Crystal; Space group; Case; lab value; Theory; Result
InGaSSe; No. 156; +4.5% biaxial strain in the (0001) plane; -; PBE+D3(BJ); "lattice parameter along the a axis 3.984 Å; unit-cell parameter c 15.63 Å; crystal density 4.569 g/cm^3; average nearest-neighbour interatomic distance 2.543 Å; minimum first-shell coordination distance d_min of Se 2.537 Å; distance from selenium to the furthest atom in its first coordination sphere 2.646 Å"
WS₃; No. 129; at 2 GPa; -; PBE+D3(BJ); "lattice parameter along the a axis 6.272 Å; unit-cell parameter c 5.397 Å; crystal density 4.380 g/cm^3; average nearest-neighbour interatomic distance 2.208 Å; minimum first-shell coordination distance d_min of S 2.120 Å; distance from sulfur to the furthest atom in its first coordination sphere 2.296 Å"
In₃AlP₂As₂; No. 25; Pm order; -; r²SCAN; "lattice parameter along the a axis 4.169 Å; unit-cell parameter b 8.323 Å; unit-cell parameter c 5.892 Å; crystal density 4.737 g/cm^3; average nearest-neighbour interatomic distance 2.495 Å"
Gd₂Fe₁₂Si₇; No. 174; -; -; PBE+U; "lattice parameter along the a axis 9.180 Å; unit-cell parameter c 3.741 Å"
MnPtGa; No. 194; -1.6% biaxial strain in the (0001) plane; unstrained MnPtGa (P63/mmc): a = 4.334, c = 5.583 Å (single crystal, 300 K, single-crystal X-ray diffraction); LDA; "lattice parameter along the a axis 4.191 Å; unit-cell parameter c 5.321 Å; crystal density 13.12 g/cm^3; average nearest-neighbour interatomic distance 2.500 Å; minimum first-shell coordination distance d_min of Mn 2.661 Å; distance from manganese to the furthest atom in its first coordination sphere 2.761 Å"
ReTe₂; No. 160; -; ReTe2 (orthorhombic, Pbca): density = 9.712 g/cm³ (X-ray density); rev-vdW-DF2; "lattice parameter along the a axis 3.699 Å; unit-cell parameter c 19.74 Å; crystal density 9.402 g/cm^3; average nearest-neighbour interatomic distance 2.702 Å; minimum pair distance r_min around Re sites 2.702 Å"
ordered Bi₂S₁.₅Te₁.₅; No. 160; +1% uniaxial strain along [1-100]; -; PBE+D3(BJ); "lattice parameter along the a axis 4.216 Å; unit-cell parameter c 57.40 Å; crystal density 7.459 g/cm^3; average nearest-neighbour interatomic distance 2.954 Å; minimum first-shell coordination distance d_min of Te 3.019 Å; distance from tellurium to the furthest atom in its first coordination sphere 3.038 Å"
SrAuBi; No. 194; -; a = 4.792, c = 8.674 Å (295 K, X-ray diffraction); PBE; "lattice parameter along the a axis 4.898 Å; unit-cell parameter c 8.898 Å; crystal density 8.867 g/cm^3; average nearest-neighbour interatomic distance 3.084 Å; minimum first-shell coordination distance d_min of Bi 2.828 Å; distance from bismuth to the furthest atom in its first coordination sphere 2.828 Å"
CdZnSn₂Sb₄; No. 5; -; -; PBE; "lattice parameter along the a axis 9.200 Å; unit-cell parameter b 13.00 Å; unit-cell parameter c 6.507 Å; crystal density 5.443 g/cm^3; average nearest-neighbour interatomic distance 2.755 Å"
CdSnGe2O7; C2; +2% uniaxial strain along [100]; -; r²SCAN; "lattice parameter along the a axis 7.051 Å; unit-cell parameter b 8.614 Å; unit-cell parameter c 4.832 Å; crystal density 5.655 g/cm^3; average nearest-neighbour interatomic distance 1.817 Å; minimum first-shell coordination distance d_min of O 1.738 Å"
ordered Ga₀.₇₅Al₀.₂₅As; No. 25; +2% biaxial strain in the (100) plane; -; PBEsol; "lattice parameter along the a axis 3.968 Å; unit-cell parameter b 8.185 Å; unit-cell parameter c 5.769 Å; crystal density 4.749 g/cm^3; average nearest-neighbour interatomic distance 2.466 Å; minimum first-shell coordination distance d_min of Ga 2.465 Å"
TiNbAl₆; No. 12; -3.6% biaxial strain in the (100) plane; -; PBEsol; "lattice parameter along the a axis 9.449 Å; unit-cell parameter b 3.681 Å; unit-cell parameter c 7.369 Å; crystal density 4.261 g/cm^3; average nearest-neighbour interatomic distance 2.598 Å; minimum first-shell coordination distance d_min of Al 2.584 Å"